We ran r2SCAN on Th2Pd6Be in Fm-3m, #225 and found that its cell volume per atom is 17.7 Å³ per atom.

We ran r2SCAN on Ta3Be2Si(010) in Fddd, #70 and found that its workfunction is 4.81 eV.

When ZrCl3 in P63/mcm is calculated with r²SCAN+D3, the bulk modulus K is 17 GPa.

When KSc8Hf4C9Cl6 in C2/m, #12 is calculated with r2SCAN, the bulk modulus K is 66 GPa.

We ran r2SCAN on Sr2NF(10-17) in R-3m, #166 and found that its surface energy γ is 0.63 J/m².

When Nb3Cu4Ag2(001) in I4/mmm, #139 is calculated with r2SCAN, the workfunction is 4.55 eV.

We ran r²SCAN+U ΔSCF, scaled to measurement on Ba3CaMgSi2N6 in Cc and found that its estimated lowest 4f→5d absorption energy of Ce³⁺ is 1.59 eV.

When Mo3Te2O15 in Cc, #9 is calculated with r2SCAN, the formation energy per atom is -1.60 eV atom⁻¹.

When NiMnO3 (rhombohedral, R-3) is measured, the band gap is 2.2 eV (nanostructure, UV-visible absorption). When ilmenite-type NiMnO3 is calculated with HSE06, the calculated E_g (direct) is 3.41 eV.

When NbPo2 in C2/m, #12 is calculated with r²SCAN+rVV10, the modulus of rigidity (G) is 21 GPa and the elastic modulus is 54 GPa.

When the (001) surface of CsPrPdO3 in C2/m is calculated with the study of adsorption in HSE06 (starting from r²SCAN's structures), the E_ads of CO (HSE06) is -0.14 eV.

When α-Cu(NO3)2 is calculated with r²SCAN+U+rVV10, the magnetization M is 0.00 μ_B/atom.

When La23Zr in P63/mcm, #193 is calculated with r2SCAN, the atomization energy per atom is 3.98 eV atom⁻¹.

We ran HSE06 on Zn(N3)2 in C2, #5 and found that its calculated E_gap is 4.86 eV.

We ran r2SCAN on ScV2O4 in Cmmm, #65 and found that its density is 4.67 g/cm3, its atomization energy per atom is 6.32 eV atom⁻¹ and its total density of states (TDOS) at E_F is 0.477 per eV per atom.

When La3Sc2Al3O12 in Ia-3d, #230 is calculated with r2SCAN, the magnetization M is 0.00 μ_B/atom.

When ordered Zr0.5Ti0.5CuGe0.5Si0.5 in I4mm, #107 is calculated with r2SCAN, the cell volume per atom is 15.1 Å³ per atom.

When SiBAsO6 in C2, #5 is calculated with r²SCAN+rVV10, the formation energy per atom is -2.21 eV atom⁻¹.

We ran r2SCAN on Y6HfTcSi8O28(101) in P1, #1 (remark: may be polar) and found that its surface energy γ is 1.16 J/m².

In the lab, Y2O3 (Ia-3) shows a mean surface energy of 1.66 J/m² (cubic, surface enthalpy). When cubic Y2O3 in Ia-3 is calculated with r²SCAN+rVV10, the elongation ratio of the Wulff shape is 1, the flatness of the crystal's equilibrium form is 1, the weighted surface energy of the Wulff shape is 1.23 J/m² and the energy of formation for a particle 5 nanometres in size is -3.760 eV atom⁻¹.

When LaSc3Se6 in P21/m is calculated with r2SCAN, the modulus of rigidity (G) is 32 GPa and the elastic modulus is 84 GPa.

As measured, InSe (P63/mmc) has a density of 5.55 g/cm³ (hexagonal). We ran r2SCAN on beta-InSe and found that its density is 5.21 g/cm3, its energy relative to the most stable decomposition products is -61 meV atom⁻¹ and its atomization energy per atom is 3.14 eV atom⁻¹.

We ran r2SCAN on Zr4W3Mo5 in P-6m2 and found that its magnetization M is 0.00 μ_B/atom.

We ran HSE06 on Ga2TiO5 in P21/c, #14 and found that its formation energy per atom is -2.39 eV atom⁻¹.